Computed values

[r2SCAN] tetragonal LaOCl in P4/nmm: E_f = -3.5 eV/atom; vs experiment: formation enthalpy -993.7 kJ/mol (powder, 298 K)
[vdW-DF3-opt2] Ga1 Pd1 in P213: lattice parameter a = 4.926 Å; vs experiment: a = 4.89 Å (FeSi type)
[PBE] 1T-platinum disulphide (remark: it relaxed far from the starting structure): lattice parameter a = 3.576 Å, c-axis lattice parameter = 6.492 Å; vs experiment: a = 3.543, c = 5.039 Å (Cd(OH)2 type, 293 K, X-ray powder diffraction)
[HSE06] Tl3AsS4 fangite: E_f = -0.3 eV/atom
[r2SCAN0] Ba2 Hg1 S5 in Pnma: calculated electronic band gap = 3.6 eV
[r2SCAN+D3] tetraberyllium boride in P4/nmm: volume per atom = 8 Å³ per atom; vs experiment: volume 8.00 Å³/atom (diffraction)
[HSE06] CsCl-type HfRu: E_f = -1.0 eV/atom; vs experiment: formation enthalpy -183.6 kJ/mol (calorimetry)
[rVV10] rock salt niobium(IV) carbide: modulus of elasticity in shear (isotropic) = 194 GPa, polycrystalline Young's modulus E = 475 GPa, ν_iso = 0.224, elastic tensor component C11 = 625 GPa, elastic tensor component C12 = 118 GPa, elastic tensor component C13 = 118 GPa; vs experiment: shear modulus 188 GPa (B1, 300 K), Young's modulus 580 GPa, Poisson's ratio 0.21 (fcc), C11 620 GPa (rock salt, single crystal), C12 200 GPa (rock salt, single crystal)
[G0W0 from PBE] BaIn2O4 in P21/c, on the r2SCAN structure: calculated electronic band gap = 2.8 eV; vs experiment: band gap 2.8 eV (monoclinic, powder, diffuse reflectance)
[B3LYP] Ba2NiWO6 in Fm-3m: calculated electronic band gap = 4.9 eV; vs experiment: band gap 3.2 eV (powder, UV-visible diffuse reflectance)
[r2SCAN+D3] hcp rhenium: modulus of elasticity in shear (isotropic) = 185 GPa, polycrystalline Young's modulus E = 481 GPa, ν_iso = 0.300, elastic tensor component C11 = 669 GPa, elastic tensor component C12 = 304 GPa, elastic tensor component C13 = 233 GPa; vs experiment: shear modulus 178 GPa, Young's modulus 460 GPa (hcp, 293 K), Poisson's ratio 0.26 (hexagonal, polycrystal, derived from measured elastic moduli), C11 616 GPa (hcp), C12 270 GPa (single crystal, 298 K), C13 207.8 GPa (hexagonal, single crystal, 298 K)
[HSE06+D3] manganese thiophosphate in C2/m (remark: D3 may have made this false): spin magnetic moment μ_S on the manganese atom = 4.41 μ_B; vs experiment: ordered moment 4.43 μB (monoclinic layered, antiferromagnetic, for Mn, neutron powder diffraction)